DFT results

- MgZn3S2Te2 (R3m): r2SCAN lattice constant a 4.132 Å, lattice constant c 40.22 Å, density 4.522 g/cm³, mean distance to the nearest neighbour 2.476 Å
- monoclinic Cs2SrZn2S4 (C2/m): PBEsol (remark: without LO-TO splitting) highest zone-center phonon frequency 315 cm⁻¹
- tetragonal TaMo4 (I4/m), (001)-plane biaxial strain: +1.2%: EAM (force field) (remark: without LO-TO splitting) highest zone-center phonon frequency 245 cm⁻¹
- Ga2Al2TeS3Se2 (P1): HSE06 lowest optical phonon at the zone centre (negative if imaginary) 61.60 cm⁻¹
- trigonal Y3SeS2 (P-3m1): PBEsol density of states within about 0.2 eV of the Fermi level 0.469 states/eV per atom, shear modulus (Hill average) 43.95 GPa, Young's modulus (Hill average) 114.5 GPa, elastic constant C11 154.7 GPa, elastic constant C12 52.37 GPa, elastic constant C13 82.94 GPa
- trigonal Cr2MoVN4 (P3m1), +2.4% biaxial strain parallel to (0001), zero out-of-plane strain: r2SCAN lowest optical phonon at the zone centre (negative if imaginary) 148.3 cm⁻¹
- rhombohedral AlBN2 (R3m): PBEsol lowest optical phonon at the zone centre (negative if imaginary) 300.7 cm⁻¹, mean lattice thermal conductivity at 300 K 31.66 W/(m K), lattice thermal conductivity across the c axis at 300 K 27.53 W/(m K), mean lattice thermal conductivity at 300 K with a single isotope of each element 32.04 W/(m K)
- trigonal ordered Ga0.5Al0.5N (P3m1): LDA calculated smallest direct gap 3.006 eV
- Ba2SrCu3O6 (C2/m): HSE06 formation energy -1.58 eV per atom
- Au8Al (I4/mmm): EAM (force field) volume 17.0 Å³ per atom
- monoclinic BaSrLaTaO6 (Cm): SevenNet-0 (machine-learned potential) highest zone-centre vibration of the computed cell 743.5 cm⁻¹
- hexagonal CuS (copper monosulfide) (P6_3mc), (0001)-plane biaxial strain: +2.4%: HSE06 volume 17.7 Å³ per atom [experiment: unstrained CuS (P63/mmc): volume = 17.04 Å³/atom (diffraction)]
- cuprite copper(I) oxide, at 4 gigapascals: LDA calculated smallest direct gap 0.809 eV [experiment: Cu2O (Pn-3m) at ambient pressure: band gap = 2.0 eV (0 K)]
- monoclinic ordered SrCaMg0.5Cd0.5AsSb (Cm): HSE06 calculated band gap 1.45 eV
- cubic MgTiF6 (magnesium hexafluorotitanate) (Fm-3m): LDA formation energy -3.88 eV per atom
- Mo2WRu3Ni6 (C2/m), -2.4% biaxial strain in the (001) plane: PET-OMat-S (machine-learned potential) energy relative to the unstrained cell 23.61 meV/atom, mean in-plane stress, positive in tension -13.07 GPa
- rhombohedral Na5NCl2 (R-3m): PET-MAD-S 1.6 (machine-learned potential) shear modulus (Hill average) 16.15 GPa, Young's modulus (Hill average) 39.83 GPa, elastic constant C11 50.27 GPa, elastic constant C12 15.40 GPa, elastic constant C13 12.96 GPa, elastic constant C33 41.69 GPa
- monoclinic ordered Si0.5Sn0.25Ge0.25 (Cc): WC volume 23.8 Å³ per atom
- cubic Sr2AlTaO6 (strontium aluminum tantalate) (Fm-3m), at the lattice parameters of Ba2AlTaO6: HSE06 calculated smallest direct gap 5.113 eV
- monoclinic C6N4 (TCNE) (P2_1/c), at 2 gigapascals: HSE06+D3(BJ) volume 13.4 Å³ per atom
- monoclinic Mg4Pt3AuGa2 (C2): PET-OMAD-S (machine-learned potential) volume 17.6 Å³ per atom
- Ba2P (I41/amd): LDA density of states within about 0.2 eV of the Fermi level 0.699 states/eV per atom
- tetragonal MgZr2Ti (P4/mmm): r2SCAN-L density of states within about 0.2 eV of the Fermi level 0.907 states/eV per atom, mean Fermi velocity 2.699 10⁵ m/s
- monoclinic CuAgGeS2Te (Cm), (010)-plane biaxial strain: +1.5%: r2SCANh calculated smallest direct gap 1.111 eV, energy relative to the unstrained cell 3.686 meV/atom, mean in-plane stress, positive in tension 1.668 GPa